{"compound": "Pb4O2SBr2", "space_group": "C2/m", "method": "DFT (LDA)", "remark": "doubtful: it includes the strain energy of another functional's geometry", "ΔH_f [eV per atom]": -1.1}
{"compound": "trigonal NiCuSb2", "space_group": "P-3m1", "expt.": "a = 4.051, c = 5.138 Å (diffraction)", "method": "DFT (r2SCAN)", "length of lattice vector a [Å]": 4.064, "c-axis length [Å]": 5.106, "D_calc [g cm⁻³]": 8.318, "mean nearest-neighbour distance [Å]": 2.583}
{"compound": "tetragonal LaRu2Ge2", "space_group": "I4/mmm", "method": "mBEEF", "near-Fermi-level density of states (DOS, window half-width ≈ 0.2 eV) [states/eV per atom]": 0.425}
{"compound": "orthorhombic NbVB2", "space_group": "Pmc21", "method": "SG4", "ΔH_f [eV per atom]": -0.9}
{"compound": "tetragonal AlNbO4", "space_group": "I41md", "method": "MACE-MPA-0 (machine-learned potential)", "bulk modulus [GPa]": 195}
{"compound": "ZnPbSn2S2Se2", "space_group": "P2/m", "method": "DFT (PBEsol)", "ΔH_f [eV per atom]": -0.4}
{"compound": "trigonal GaAl2N3", "space_group": "P-3m1", "system": "+1% uniaxial strain along [11-20]", "method": "DFT (r2SCAN)", "average lateral strain [%]": -0.170}
{"compound": "monoclinic MgC2", "space_group": "C2/m", "method": "DFT (r2SCAN)", "volume [Å³ per atom]": 12}
{"compound": "In2GaAlP4", "space_group": "Cm", "system": "-3.6% biaxial strain in the (100) plane, other dimensions held", "method": "DFT (PBEsol)", "remark": "doubtful", "⟨ε_∞⟩": 9.906, "mean long-wavelength refractive index": 3.147}
{"compound": "rhombohedral YZnPO", "space_group": "R-3m", "system": "+2.25% shear strain between [1-100] and [11-20]", "method": "r2SCAN+rVV10", "strain energy per atom [meV per atom]": 1.651, "shearing stress [GPa]": 1.445}
{"compound": "orthorhombic Ca4SeS2Te", "space_group": "Pmmm", "method": "DFT (LDA)", "remark": "doubtful: it includes the strain energy of another functional's geometry", "ΔH_f [eV per atom]": -2.0}
{"compound": "NaBa2SbO", "space_group": "P4/mmm", "method": "LC-ωPBE", "calculated smallest direct gap [eV]": 4.583}